First-principles data

BST50 (BaSrTi2O6) (Amm2, #38), under uniaxial strain of +1% in the [100] direction, other dimensions fixed
functional: PET-MAD-S 1.6 (machine-learned potential)
energy relative to the unstrained cell: 1.122 meV/atom
uniaxial stress, positive in tension: 2.837 GPa

Cr4GeS8 (F-43m, #216)
functional: r2SCAN
remark: doubtful: the run may have ended in a false, metastable or unconverged electronic or spin state
mean electron mass: 0.38 m_e

PbZn5S6 (P3m1, #156)
functional: PBE0
calculated smallest direct gap: 2.687 eV

Ag2CuSn (P2_1/m, #11), +4.5% isotropic strain within the (100) plane
functional: LDA
volume: 16.7 Å³/atom

sodium antimony disulfide (NaSbS2) (R-3m, #166)
functional: PBE
remark: doubtful; without LO-TO splitting
top optical phonon: 247 cm-1

Li2PdO2 (Immm, #71)
functional: RPBE
volume: 11.1 Å³/atom
experiment: volume 10.41 Å³/atom (diffraction)

BaPbZr2O6 (Amm2, #38), +3% isotropic strain within the (001) plane
functional: PBEsol
calculated band gap: 3.03 eV

AuNi2 (I4/mmm, #139), (100)-layered antiferromagnetic order
functional: PBEsol
remark: doubtful
density of states within about 0.4 eV of the Fermi level: 1.465 states/eV per atom

ordered Ga0.5Al0.5Bi (P-4m2, #115), +2% [001] uniaxial strain
functional: PBE
energy relative to the unstrained cell: 1.454 meV/atom
uniaxial stress, positive in tension: 0.654 GPa

ordered ReS1.5Se0.5 (P3m1, #156)
functional: rev-vdW-DF2
energy of formation: -0.32 eV/atom

tin diselenide (SnSe2) (P-3m1, #164), constrained to the PtSe2 lattice
functional: r2SCAN+D3(BJ)
remark: doubtful: it relaxed to a cell whose proportions differ from the given one's by over 8%
density of states within about 0.2 eV of the Fermi level: 0.098 states/eV per atom

ordered Sn0.3125Ge0.0625Si0.625 (P2, #3), +2% isotropic strain within the (100) plane
functional: r2SCAN
remark: doubtful: the gap is so narrow that the bands may be crossed or inverted
calculated smallest direct gap: 0.020 eV